* In2ScAlO6 [P4/mmm, tetragonal]: DFT-PBEsol volumetric mass density 5.797 g/cc, average nearest-neighbor distance ⟨dNN⟩ 2.027 Å, cell length a 3.864 Å, c 7.626 Å, mean distance d_avg of the 12 nearest atoms from the In site 2.721 Å
* Co3Ni4Cu [P3m1, trigonal]: DFT-PBEsol density of states within about 0.2 eV of the Fermi energy 1.132 states/eV per atom, degree of spin polarisation around EF -71.40 %, largest atomic spin magnetic moment 1.684 μB
* Na2In2GeS6 [Cc, monoclinic]: HSE06@PBE theoretical minimum direct energy gap 3.250 eV; vs measured: band gap = 3.17 eV (powder, 298 K, UV-vis diffuse reflectance)
* Mo4S7Se [Pm], +2.25% uniaxial strain along [010]: PBE+D3(BJ) strain energy 5.286 meV per atom, uniaxial normal stress (compression negative) 4.332 GPa
* TiVMnNi [P4mm, tetragonal]: PET-OMat-S (machine-learned potential) (remark: without LO-TO splitting) maximum zone-center phonon frequency (no LO-TO splitting) 331 cm-1
* monoclinic HfO2 [P21/c, monoclinic], +1% uniaxial strain along [010]: DFT-PBE atomic volume 11.8 Å3/atom; vs measured: unstrained HfO2 (P21/c): volume = 11.53 Å³/atom (diffraction)
* PrN [Fm-3m, cubic], +1% biaxial strain in the (001) plane: DFT-PBEsol density of states within about 0.2 eV of the Fermi energy 3.443 states/eV per atom, ⟨vF⟩ 0.601 10⁵ m/s, degree of spin polarisation around EF 93.72 %, largest atomic spin magnetic moment 1.695 μB, strain energy 2.440 meV per atom, mean in-plane normal stress in the tension-positive convention 2.732 GPa
* Na2Zr3Cl8 [R3m, rhombohedral]: DFT-PBEsol heat of formation -1.70 eV per atom
* TiW2NbSi4 [Pmm2, orthorhombic], +1% uniaxial strain along [010]: DFT (r2SCAN) density of states within about 0.2 eV of the Fermi energy 0.437 states/eV per atom, strain energy 1.053 meV per atom, uniaxial normal stress (compression negative) 2.389 GPa
* ZrTaSi2 [Pmc21, orthorhombic]: LAK (remark: doubtful: it includes the strain energy of another functional's geometry) heat of formation -0.62 eV per atom
* KTlCl2 [P-3m1, trigonal]: DFT-PBE elastic-constant Debye temperature TD 148.9 K
* Sr3Al2Sn2 [Immm, orthorhombic], +4.5% biaxial strain in the (001) plane: DFT-PBEsol atomic volume 33.0 Å3/atom; vs measured: unstrained Sr3Al2Sn2 (Immm): volume = 31.21 Å³/atom (diffraction)
* ordered In0.5Ga0.5P0.25As0.5Sb0.25 [Pmm2, orthorhombic], +1.6% uniaxial strain along [001]: PET-OMat-S (machine-learned potential) strain energy 1.116 meV per atom, uniaxial normal stress (compression negative) 0.843 GPa
* CsCl-type CsAu [Pm-3m], +2.4% uniaxial strain along [001]: DFT-PBE atomic volume 42.3 Å3/atom; vs measured: unstrained CsAu (Pm-3m): volume = 38.60 Å³/atom (293 K, diffraction)
* HfGeW2O10 [Pmm2]: SevenNet-l3i5 (machine-learned potential) atomic volume 13.1 Å3/atom
* TiSiO4 [Cc, monoclinic]: DFT-PBE mean distance d_avg of the 4 nearest atoms from the Ti site 1.816 Å
* Ru2PtNi [P2/m, monoclinic], at 12 GPa: optB88-vdW atomic volume 13.2 Å3/atom
* GeSi11 [P3m1, trigonal]: DFT-PBE hole effective mass (harmonic mean over directions) 0.244 mₑ
* ordered TiSSe0.5Te0.5, 2D form, on the lattice of Zr2S2SeTe: DFT-PBE CBM depth below vacuum 5.12 eV
* Pb2STe [P4/nmm], at 1.5 GPa: DFT-PBEsol atomic volume 28.7 Å3/atom
* ordered Mg0.4Cd0.4Hg0.2Se [P3m1, trigonal]: DFT-PBE (remark: doubtful: the gap is so narrow that the bands may be inverted) me* 0.06 mₑ
* HfTaN2 [P-6m2, hexagonal]: DFT-PBE atomic volume 11.2 Å3/atom
* Cr4SiSb2 [I4/mcm, tetragonal]: DFT-PBE net magnetic moment μ 0.80 μB/atom
* Y4PO4Cl [C2/m, monoclinic]: SevenNet-l3i5 (machine-learned potential) bulk modulus B 79 GPa